DFT results

PET-OMat-S+D3(BJ) (machine-learned potential) predicts that AlBGa2N4 in #111 has a bulk modulus of 219 GPa.

LDA predicts that CsCl-type CdLa (remark: without LO-TO splitting) has a highest zone-center phonon frequency of 106 cm-1.

PET-OMAD-S (machine-learned potential) gives chalcopyrite GaLiTe2 in #122 (at 0.5 GPa) a shear modulus (Hill average) of 12.62 GPa, a Young's modulus (Hill average) of 33.30 GPa, an elastic constant C11 of 41.26 GPa, an elastic constant C12 of 22.68 GPa, an elastic constant C13 of 26.57 GPa and an elastic constant C33 of 43.74 GPa.

PBEsol gives Ag2Au in #166 a resistivity times mean free path, ρλ (in the basal plane) of 8.244 10⁻¹⁶ Ω m² and a resistivity times mean free path, ρλ (along c) of 11.12 10⁻¹⁶ Ω m².

rSCAN gives wurtzite BeO in P63mc a volume of 6.8 Å³/atom. Measurements on BeO (P63mc) find a volume of 6.90 Å³/atom (diffraction).

SevenNet-0 (machine-learned potential) gives AlGaN2 in #156 (under biaxial strain of +2% in the (11-20) plane, other dimensions fixed) an energy relative to the unstrained cell of 11.69 meV/atom and a mean in-plane stress, positive in tension of 8.085 GPa.

PET-OMAD-S (machine-learned potential) gives AlGaInP3 in #44 a bulk modulus of 75 GPa.

LDA gives fcc Au a volume of 16.8 Å³/atom. As measured, it has a volume of 16.88 Å³/atom (293 K, diffraction).

revTPSS predicts that Al2GaN3 in #139 (uniaxially strained by +3% along [100], zero transverse strain) has an energy relative to the unstrained cell of 12.56 meV/atom and a uniaxial stress, positive in tension of 15.21 GPa.

PBEsol gives ZrRuNb2N4 in P-6m2 a lowest optical phonon at the zone centre (negative if imaginary) of -295.5 cm⁻¹.

PET-OMat-S (machine-learned potential) gives 2H-SZn (ε_biax = +0.8% in the (0001) plane) a volume of 20.5 Å³/atom. Experimentally, unstrained SZn (P63mc) has a volume of 19.81 Å³/atom (diffraction).

PBE predicts that ZnO in F-43m (-1.2% biaxial strain in the (001) plane) has a volume of 12.2 Å³/atom. Experiment gives unstrained ZnO (P63mc) a volume of 11.80 Å³/atom (diffraction).